[DFT (PBEsol)] Hf3SnS8 (space group P2): formation energy = -1.2 eV atom⁻¹
[HSE06+D3(BJ)] BeZnI₃Br (space group P1): formation energy = -1.0 eV atom⁻¹
[DFT (PBEsol)] Cu₂GeTe₃ (copper germanium telluride) (space group Imm2): formation energy = -0.1 eV atom⁻¹ [expt.: Cu2GeTe3 (phase not stated): formation enthalpy -92 kJ/mol (298 K, EMF)]
[r²SCAN+SOC] ZrMoSi2 (space group P21/m): formation energy = -0.5 eV atom⁻¹
[LAK] SrCaPtZn (space group F-43m): formation energy = -0.6 eV atom⁻¹
[PET-OMAD-S (machine-learned potential)] intermetallic Sc₃CuRh₂Ga₃ (space group P6̄2m): formation energy = -0.8 eV atom⁻¹
[SCAN] PbSnSeTe (space group Pmm2): formation energy = -0.4 eV atom⁻¹
[r2SCAN meta-GGA] Sr₂Ru₄Si₂AsP (space group Amm2): formation energy = -0.8 eV atom⁻¹
[r²SCAN+SOC] intermetallic Y₂ZnGa₃ (space group P3m1): formation energy = -0.7 eV atom⁻¹
[vdW-DF-cx] hafnium niobium selenide Hf₂NbSe₆ (space group R3̄): formation energy = -1.1 eV atom⁻¹
[DFT-LDA] thallium zinc fluoride TlZnF₃ (space group Pm3̄m): formation energy = -2.4 eV atom⁻¹
[r2SCAN meta-GGA] intermetallic MgPdCuGa (space group F4̄3m): formation energy = -0.4 eV atom⁻¹
[r2SCAN meta-GGA] intermetallic NbNi₃ (space group P6₃/mmc): formation energy = -0.3 eV atom⁻¹ [expt.: NbNi3 (Pmmn): formation enthalpy -130 kJ/mol (give or take 0.049, by calorimetry)]
[DFT (PBEsol)] chromium aluminum silicide Cr₆AlSi (space group P4/mmm) (remark: doubtful): formation energy = -0.1 eV atom⁻¹
[r2SCAN meta-GGA] Bi₂GeTe₄ (space group C2/m) (remark: doubtful: it includes the strain energy of another functional's geometry): formation energy = -0.1 eV atom⁻¹ [expt.: Bi2GeTe4 (alloy, R-3m): formation enthalpy -114 kJ/mol (quantitative DTA)]
[r2SCAN meta-GGA] Cd₄S₂SeTe (space group I4̄): formation energy = -0.7 eV atom⁻¹
[r2SCAN meta-GGA] intermetallic Hf₂VAu (space group P4/mmm): formation energy = -0.2 eV atom⁻¹
[rMS-RPBEl] intermetallic Pt₅ZnAl₂ (space group Cmmm) (remark: doubtful: it includes the strain energy of another functional's geometry): formation energy = -0.8 eV atom⁻¹
[r2SCAN meta-GGA] intermetallic IrPtSn₄ (space group P4/mmm): formation energy = -0.4 eV atom⁻¹
[r2SCAN meta-GGA] SrAuZn2Ge (space group I4mm): formation energy = -0.5 eV atom⁻¹
[HSE06 hybrid DFT] intermetallic Sr₂RhGa (space group R3m): formation energy = -0.5 eV atom⁻¹
[vdW-DF-C09] sodium aluminum gallium sulfide Na₂AlGaS₄ (space group I4̄2m): formation energy = -1.3 eV atom⁻¹
[DFT-LDA] HfNbS₂Te₂ (space group P3m1): formation energy = -1.0 eV atom⁻¹
[DFT-LDA] BaCa2MgSi2O8 (space group P-3): formation energy = -3.5 eV atom⁻¹
[AM05] Pb5Ge2S5Se2 (space group R3m): formation energy = -0.4 eV atom⁻¹
[DFT (PBEsol)] LuAu4Sn (space group P6/mmm): formation energy = -0.4 eV atom⁻¹
[r2SCAN meta-GGA] Mg₄GeSn (space group R3̄m): formation energy = -0.3 eV atom⁻¹
[r2SCAN meta-GGA] strontium lead sulfide SrPbS₂ (space group P4/mmm) (remark: doubtful: it includes the strain energy of another functional's geometry): formation energy = -1.6 eV atom⁻¹
[DFT-LDA] CaCd2Zn2Te5 (space group R3m): formation energy = -0.6 eV atom⁻¹
[PET-MAD-S 1.6 (machine-learned potential)] Sn₅SSe₄ (space group C2/m): formation energy = -0.4 eV atom⁻¹
[r2SCAN meta-GGA] intermetallic PdCuAl₂ (space group Fm3̄m): formation energy = -0.6 eV atom⁻¹
[r2SCAN meta-GGA] hafnium titanium rhodium phosphide Hf₃TiRh₄P₄ (space group P4̄3m): formation energy = -1.1 eV atom⁻¹